Computed values

[PET-MAD-S 1.6 (machine-learned potential)] ordered Pd4Te0.5S0.5 (P-4, No. 81): bulk modulus K = 137 GPa
[DFT-PBEsol] copper oxide (CuO) (I41/a, No. 88): cell volume per atom = 10.0 A^3/atom [measured: CuO (C2/c): volume = 9.85 Å³/atom (diffraction)]
[r2SCAN+rVV10] hafnium titanium selenide (HfTi2Se6) (P-31m, No. 162): density of electronic states g(E) within roughly 0.4 eV on either side of the Fermi level = 0.250 states/eV per atom
[DFT (LDA)] Ta5Fe intermetallic (P4/mmm, No. 123), +1.2% biaxial strain in the (100) plane: density of electronic states g(E) within roughly 0.2 eV on either side of the Fermi level = 0.875 states/eV per atom, spin polarization near the Fermi level = 4.32 %, maximum atom-resolved spin moment = 0.594 μ_B
[hybrid DFT (HSE06)] Au7Sn intermetallic (Fm-3m, No. 225): cell volume per atom = 18.2 A^3/atom
[hybrid DFT (HSE06)] Ba2MgS3 (P-3m1): calculated direct gap Eg,dir = 3.426 eV
[HISS] rubidium yttrium chloride (Rb3YCl6) (R-3, No. 148): electron effective mass m* = 0.48 m0
[DFT (r2SCAN)] MnPd2In intermetallic (Fm-3m, No. 225), +1.5% biaxial strain in the (001) plane, other dimensions held: ⟨dNN⟩ = 2.789 Å, d_min(Pd–first shell) = 2.789 Å, longest Pd–neighbour distance in the first coordination sphere = 2.789 Å
[DFT-PBEsol] ruthenium platinum oxide (RuPtO4) (Cmmm, No. 65), +2.4% biaxial strain in the (001) plane, other dimensions held: lowest zone-center optical phonon frequency (negative if imaginary) = 108.7 cm-1
[hybrid DFT (HSE06)] zirconium mercury nitride (Zr2HgN) (Cmcm, No. 63), on the lattice of Zr2ZnN: calculated Eg = 0.00 eV
[HSE12s] CaMgCu intermetallic (I4mm, No. 107): average band velocity magnitude at EF = 5.788 10⁵ m/s
[DFT (LDA)] Ir2PdSi2 (P4/mbm): formation enthalpy = -0.59 eV/atom